Measurements on Re (P63/mmc) at ambient pressure find a volume of 14.71 Å³/atom (diffraction).
Q: What does DFT (LDA) give for hexagonal close-packed Re (at 2.5 GPa)?
A: The volume is 14 Å³ per atom.

In experiments on unstrained NbNO (P21/c), the volume is 10.65 Å³/atom (diffraction).
Task: estimate the PET-OMat-S (machine-learned potential) result for NbNO (space group I4₁md, #109) (+2% strain applied along the [110] axis).
Answer: volume 14 Å³ per atom

Experimentally, unstrained CaMg2As2 (P-3m1) has a volume of 23.26 Å³/atom (diffraction).
Task: estimate the DFT (PBEsol) result for CaMg₂As₂ (space group P3̄m1, #164) ((0001)-plane biaxial strain: -0.8%).
Answer: volume 23 Å³ per atom

Q: What does MACE-MPA-0 (machine-learned potential) give for Zn8S7Se (space group P3m1)?
A: The volume is 21 Å³ per atom.

Task: estimate the PET-OMat-S (machine-learned potential) result for TiWO₅ (space group Pmn2₁, #31) ((001)-plane biaxial strain: -1.6%).
Answer: volume 13 Å³ per atom

Task: estimate the rev-vdW-DF2 result for GeBiGaTe₄ (space group R3m, #160) ((0001)-plane biaxial strain: -2%).
Answer: volume 29 Å³ per atom

Task: estimate the DFT (r2SCAN) result for GaAl₂PAs₂ (space group P3m1, #156) (at 0.5 GPa).
Answer: volume 22 Å³ per atom

Q: What does DFT (r2SCAN) give for KMgLaWO₆ (space group F4̄3m, #216)?
A: The volume is 12 Å³ per atom.